Simulation summary

SevenNet-0 (machine-learned potential) predicts that cubic LaCrO3 (remark: not the ground state) has an average volume per atom of 12.1 A^3/atom. Experiment gives LaCrO3 (Pm-3m) a volume of 11.86 Å³/atom (diffraction).
PBEsol gives YTaO4 (P-4m2) an average volume per atom of 11.2 A^3/atom. In the lab, YTaO4 (P2/c) shows a volume of 12.22 Å³/atom (diffraction).
MACE-MPA-0 (machine-learned potential) gives spinel MnCr2O4 an average volume per atom of 11.4 A^3/atom. When MnCr2O4 (Fd-3m) is measured, the volume is 10.72 Å³/atom (diffraction).
TPSS gives 4H diamond (C) (P63/mmc) an average volume per atom of 5.7 A^3/atom. When C (Fd-3m) is measured, the volume is 5.67 Å³/atom (293 K, diffraction).
MACE-MPA-0 (machine-learned potential) gives ScBP2 (P-3m1) (at 5 GPa) an average volume per atom of 14.5 A^3/atom.
SevenNet-l3i5 (machine-learned potential) gives ordered InP0.5As0.5 (Pm) (under biaxial strain of -0.5% in the (001) plane) an average volume per atom of 27.8 A^3/atom.
PBEsol gives Ta7Co6 mu phase an average volume per atom of 13.8 A^3/atom.
PET-MAD-S 1.6 (machine-learned potential) gives Pb2HfNbO6 (P4/mmm) (under biaxial strain of +1.5% in the (001) plane) an average volume per atom of 14.0 A^3/atom.
PET-MAD-S 1.6 (machine-learned potential) predicts that PbPdS2 (Imma) (at 4 GPa) has an average volume per atom of 20.5 A^3/atom.
MACE-MPA-0+D3(BJ) (machine-learned potential) gives SnO (Cmc21) (at 6 GPa) an average volume per atom of 15.5 A^3/atom. In experiments on SnO (Cmc21) at ambient pressure, the volume is 19.88 Å³/atom (diffraction).
PBE+D3(BJ) gives WReSSe3 (P3m1) an average volume per atom of 18.7 A^3/atom.
PBE gives Sr2TiRuO6 (P4/mcc) an average volume per atom of 12.3 A^3/atom.
MACE-MPA-0 (machine-learned potential) predicts that ordered In0.5Al1.5S3 (Cm) has an average volume per atom of 20.6 A^3/atom.
PET-OMAD-S (machine-learned potential) gives Ta2WMo2C5 (P3m1) (under biaxial strain of +1% in the (0001) plane) an average volume per atom of 10.8 A^3/atom.
Tersoff (force field) predicts that ordered Ge0.625Si0.375 (P3m1) (+1% strain applied along the [11-20] axis) has an average volume per atom of 21.7 A^3/atom.
TPSS gives Hf2N2Se (P-3m1) an average volume per atom of 15.0 A^3/atom.